Experiment gives Sb2O5 (C2/c) a volume of 11.37 Å³/atom (diffraction). PBEsol gives Sb2O5 [C2/c] an average volume per atom of 11.6 Å³/atom.
HSEsol gives Ni4Au [R-3m, rhombohedral] (under 6 GPa pressure) (remark: doubtful: the cell isn't fully relaxed) an average volume per atom of 12.0 Å³/atom.
LDA predicts that YSbV2O8 [I-4m2, tetragonal] has an E_f of -2.69 eV atom⁻¹.
LDA gives CdZnGe2Bi4 [I-4] an average volume per atom of 31.5 Å³/atom.